Calculated properties

Within PBE, the (100) facet of MgCoO2 (Pmn21, #31) (8.2 Å film) (remark: not the ground state) is found to have an E_vac − E_CBM of 3.7 eV.
Within PBE0@PBE, a sheet of WSeS (C2/m) (3 layers) is found to have an E_vac − E_VBM of 5.5 eV.
Within PET-OMat-S (machine-learned potential), the (110) facet of LaSb2 (Cmce, #64) (6.6 Å film) is found to have an E_surf of 0.6 J/m2.
Within PBEsol, the (100) facet of LaPd2Al2 (P4/nmm, #129) (4.4 Å film) is found to have a work function φ of 3.8 eV.
Within PBEsol, the (11-20) facet of CdZnTe2 (R3m, #160) (8.8 Å film) is found to have a mean nearest-neighbour distance of 2.638 Å, a film thickness measured between the outermost atomic centers of 7.425 Å and a closest atom–atom distance of 2.578 Å.
Within vdW-DF-cx, the (111) facet of L12 NbCo3 (6.2 Å film) is found to have a work function φ of 4.7 eV.
A sheet of In2SeS (P3m1) (1 layer) was studied in PET-OMat-S+D3(BJ) (machine-learned potential), where its cleaving energy equals 0.3 J/m2.
A (110) film of AlP (about 8 Å thick) was studied in HSE06, where its theoretical E_gap equals 2.2 eV.
Sn3N4 (I-43d) was studied in MACE-MPA-0 (machine-learned potential), where its bulk modulus B equals 111 GPa. In the lab, Sn3N4 (Fd-3m) shows a bulk modulus of 158 GPa (powder, high-pressure X-ray diffraction in argon).
Within PBEsol, the (11-20) facet of ferroelectric LiNbO3 (7.6 Å film) is found to have a theoretical smallest valence-to-conduction band gap at the same k-point of 2.622 eV. In the lab, bulk LiNbO3 (R3c) shows a smallest direct gap of 3.9 eV (single crystal, 298 K, direct transition).
The point defect V_As[0] in Ga4As3P (P-43m, #215) (32-atom cell) was studied in PBE+D3 (remark: doubtful), where its total spin magnetic moment of the cell equals 0.000 μB and its maximum atom-resolved spin moment equals 0.000 μB.
Within PBEsol, a sheet of Ge4Te3Se is found to have an E_vac − E_VBM of 4.4 eV.
The point defect V_Be[0] in α-BeBr2 (30-atom cell, Br-rich) was studied in r²SCAN+D3(BJ), where its defect formation enthalpy ΔHf equals 0.9 eV.
Si2CGe (R3m, #160) was studied in LDA, where its DOS near EF (about ±0.4 eV) equals 0.219 states/eV per atom.
Within HSEsol, the (100) facet of InGaAs2 (Pmn21, #31) (6.2 Å film) is found to have an E_vac − E_CBM of 4.5 eV.
A neutral O vacancy (3-fold site) in KLiTi4O8 (F-43m) (28-atom cell, from the pure elements) was studied in vdW-DF-C09 (remark: doubtful: it includes the strain energy of another functional's geometry), where its defect formation enthalpy ΔHf equals 5.0 eV.
Within PBEsol, the (100) surface of D022 VPt3 (I4/mmm) (7.7 Å film) is found to have an E_surf of 2.6 J/m2.
Within WC, the (11-20) surface of CaBe2As2 (P-3m1) (3.9 Å film) is found to have an E_vac − E_CBM of 2.4 eV.
Within HSE06, the point defect Pb_Ca[0] in CaPbTe2 (P4/mmm, #123) (32-atom cell) (remark: doubtful) is found to have a theoretical largest eigenvalue gap in the neighborhood of the Fermi level of 1.587 eV.
Sc2InN3 (P-3m1, #164) was studied in PBEsol, where its a equals 3.218 Å, its c equals 7.769 Å, its mass per unit volume equals 5.880 g cm⁻³, its mean nearest-neighbour distance equals 2.246 Å and its closest atom–atom distance equals 2.228 Å.
The (001) facet of rock-salt LaAs (12.2 Å film) was studied in MACE-MPA-0 (machine-learned potential), where its E_surf equals 0.6 J/m2.
A neutral Li interstitial in CdO (F-43m) (32-atom cell, O-rich) was studied in SevenNet-0+D3(BJ) (machine-learned potential), where its defect formation enthalpy ΔHf equals -2.1 eV.
The (100) facet of FeTeSe (Pmn21, #31) (9.4 Å film) was studied in MS2 (remark: doubtful), where its E_vac − E_VBM equals 5.1 eV.
Within LDA, rock-salt TiN is found to have a theoretical E_gap of 0.0 eV. In experiments on TiN (Fm-3m), the band gap is 0 eV (rock-salt (B1), a metal, no gap).
The point defect Cd_Ga in α-Ga2O3 (R-3c, #167) (25% Cd) was studied in LDA, where its total spin magnetic moment of the cell equals 1 μB and its maximum atom-resolved spin moment equals 0.205 μB.
The point defect V_W[0] (site 1 of 2) in W3MoSi8 (Pmmm, #47) (24-atom cell) was studied in PBE, where its average nearest-neighbor outward relaxation at the defect site equals -0.060 Å and its displacement d_max of the most displaced host atom equals 0.076 Å.
Within PBEsol, the (10-10) facet of Sc2GaN3 (P-3m1, #164) (10.9 Å film) is found to have an E_vac − E_CBM of 3.4 eV.
Within PBEsol, the (100) facet of LaCuOS (P4/nmm, #129) (5.9 Å film) is found to have a theoretical smallest valence-to-conduction band gap at the same k-point of 1.325 eV. Experimentally, bulk LaCuOS (ZrCuSiAs type, P4/nmm) has a band gap of 3.1 eV (direct).
The point defect V_Sc[0] (site 1 of 2) in Sc2GaAlO6 (R3, #146) (40-atom cell) was studied in r²SCAN+D3(BJ), where its total spin magnetic moment of the cell equals 3 μB and its maximum atom-resolved spin moment equals 0.602 μB.
Within PBEsol, the point defect V_Sb[0] in NaSbO2 (C2/c, #15) (32-atom cell) is found to have a total spin magnetic moment of the cell of 0.954 μB and a maximum atom-resolved spin moment of 0.071 μB.
Within PBEsol, the point defect Fe_Pt in Pt2Si (Fmmm, #69) (under +1.2% of biaxial strain in the (110) plane, 1 in 16) is found to have a DOS near EF (about ±0.4 eV) of 0.348 states/eV per atom, a spin polarisation in the vicinity of the Fermi level of -9.50 %, a total spin magnetic moment of the cell of 0.540 μB and a maximum atom-resolved spin moment of 0.636 μB.
Ga2Al4P2SbAs3 (P1, #1) was studied in HSE06, where its theoretical E_gap equals 1.9 eV.